InS [I4/mcm], -2.25% uniaxial strain along [110], other dimensions held by LDA => energy difference ΔE with respect to the unstrained lattice 2.186 meV atom⁻¹, uniaxial normal stress (compression negative) -1.268 GPa
Al2PAs [P3m1] by HSE06@PBE => calculated bandgap 1.91 eV
Ga₄GeS₈ [C2/m, #12] by PBE+D3(BJ) => ρ 3.740 g/cm³, mean nearest-neighbour (NN) spacing 2.309 Å, lattice parameter a 15.60 Å, lattice constant b 3.621 Å, lattice constant c 11.61 Å, lattice angle β of the conventional cell 124.6 degrees
keatite (SiO₂) by GGA-PBEsol => atomic volume 14.4 Å^3/atom; vs measured: volume 13.34 Å³/atom (diffraction)
TaNbAsP [Cm, #8], uniaxial strain ε = -1.2% along [010] by r²SCAN => longest P bond length in the first coordination shell 2.572 Å, ⟨ε_⊥⟩ 0.390 %
rhombohedral BaTiO₃ [R3m, #160] by r²SCAN (remark: doubtful: it includes the strain energy of another functional's geometry) => total energy with respect to the Amm2 structure -0.10 meV atom⁻¹
GeSi2N4 [Pm] by HSE06@PBE => calculated smallest valence-to-conduction band gap at the same k-point 5.293 eV
1T-SnS₂, shear strain of +1.5% between the [112̄0] and [11̄00] directions by GGA-PBEsol => calculated smallest valence-to-conduction band gap at the same k-point 1.579 eV; vs measured: unstrained SnS2 (CdI2 type (C6), P-3m1): smallest direct gap 2.88 eV (direct transition, optical absorption)
FeNi₂ [I4/mmm, #139] by PET-OMat-S (machine-learned potential) => atomic volume 11.0 Å^3/atom
Ni₂PAs [P6̄m2, #187], under biaxial strain of +3% in the (0001) plane by GGA-PBEsol => electronic density of states near the Fermi level (within about 0.2 eV) 0.588 states/eV per atom, energy difference ΔE with respect to the unstrained lattice 19.25 meV atom⁻¹, average in-plane normal stress (+ tensile, − compressive) 7.674 GPa
AuGaSSe [P6̄m2, #187] by PBE+D3 (remark: doubtful: it includes the strain energy of another functional's geometry) => E_f -0.14 eV atom⁻¹
AlB2-type CaSi₂ [P6/mmm, #191] by GGA-PBE (remark: doubtful) => average electron speed at the Fermi level 6.756 10⁵ m/s
WMoS4 [P-6m2], at 1 GPa by PBE+D3(BJ) => lattice parameter a 3.142 Å, lattice constant c 11.95 Å, ρ 6.631 g/cm³, mean nearest-neighbour (NN) spacing 2.400 Å, smallest first-neighbour distance of molybdenum 2.396 Å, longest Mo bond length in the first coordination shell 2.396 Å
V₃Ge [Pm3̄n, #223], with the lattice vectors of Cr₃Ge by GGA-PBEsol => net magnetic moment μ 0.00 Bohr magnetons per atom
Ga₄SbAs₃ [P4̄3m, #215], uniaxial strain ε = -1.5% along [110] by GGA-PBEsol => atomic volume 23.9 Å^3/atom
SrZrBi₂ [R3̄m, #166] by rev-vdW-DF2 => calculated bandgap 0.00 eV
InGaAs2 [Aem2], -0.5% uniaxial strain along [001] by r²SCAN => atomic volume 25.4 Å^3/atom
Al₂SeS, two-dimensional structure by GGA-PBEsol => E_vac − E_VBM 6.04 eV
Au [Fm-3m] by GGA-PBE => electronic density of states near the Fermi level (within about 0.2 eV) 0.281 states/eV per atom, average electron speed at the Fermi level 13.51 10⁵ m/s, G_H 20.62 GPa, isotropic Young's modulus in the Voigt–Reuss–Hill (VRH) scheme 59.07 GPa, elastic modulus C11 162.2 GPa, elastic modulus C12 137.9 GPa; vs measured: shear modulus 27 GPa, Young's modulus 78 GPa (293 K), C11 192.44 GPa (single crystal, 296.5 K), C12 163 GPa (single crystal, 300 K)
Hg₈S₇Se [P3m1, #156] by Stillinger-Weber (force field) => compression modulus 66 GPa
CrMn₂Ni₃P₃ [Amm2, #38] by GGA-PBEsol => E_f -0.60 eV atom⁻¹
HfZr₂TiO₈ [Cm, #8], uniaxial strain ε = -1.2% along [100] by r²SCAN => longest Ti bond length in the first coordination shell 2.025 Å, ⟨ε_⊥⟩ 0.427 %
LiCdF3 [Pm-3m] by GGA-PBEsol => compression modulus 64 GPa
Sr₂FeCuO₆ [Fm3̄m, #225] by GGA-PBEsol => electronic density of states near the Fermi level (within about 0.2 eV) 0.428 states/eV per atom, spin polarization around the Fermi energy -36.46 %, largest local magnetic moment (spin contribution) 2.307 μ_B